Calculated properties

At the vdW-DF3-opt2 level, OsGe2 (space group C2/m) shows a length of lattice vector a of 9.052 angstrom, a unit cell dimension b of 3.118 angstrom, a c-axis length of 7.717 angstrom and a unit cell parameter beta of 119.20 deg.
According to PBE0, Ba8Sn4S15 (space group Pca21) has a length of lattice vector a of 28.876 angstrom, a unit cell dimension b of 8.630 angstrom and a c-axis length of 25.511 angstrom.
At the r²SCANh level, Pr2Te4O11 (space group C2/c) shows a length of lattice vector a of 12.724 angstrom, a unit cell dimension b of 5.274 angstrom, a c-axis length of 16.444 angstrom and a unit cell parameter beta of 105.33 deg.
According to revPBE+D3, NaB15 (space group Imma) has a length of lattice vector a of 5.779 angstrom, a unit cell dimension b of 10.203 angstrom and a c-axis length of 8.319 angstrom. In the lab, it shows a = 5.847, b = 10.298, c = 8.415 Å (diffraction, on the paper's own axes).
At the vdW-DF3-opt2 level, C14 ScMn2 (space group P63/mmc) shows a length of lattice vector a of 4.840 angstrom and a c-axis length of 8.024 angstrom. In the lab, it shows a = 5.033, c = 8.278 Å (MgZn2 type (C14)).
According to PBE+D3, topaz-OH (Al2SiO6H2) (space group Pnma) has a length of lattice vector a of 9.001 angstrom, a unit cell dimension b of 8.565 angstrom and a c-axis length of 4.678 angstrom.
According to LAK, In4Te3 (space group Pnnm) (remark: it relaxed far from the starting structure) has a length of lattice vector a of 13.447 angstrom, a unit cell dimension b of 17.299 angstrom and a c-axis length of 4.521 angstrom. Measurements on it find a = 12.749 Å (single crystal, single-crystal X-ray diffraction, on the paper's own axes).
According to r2SCAN, Mo2S3 (space group P2_1/m) has a length of lattice vector a of 6.138 angstrom, a unit cell dimension b of 3.208 angstrom, a c-axis length of 8.693 angstrom and a unit cell parameter beta of 102.66 deg.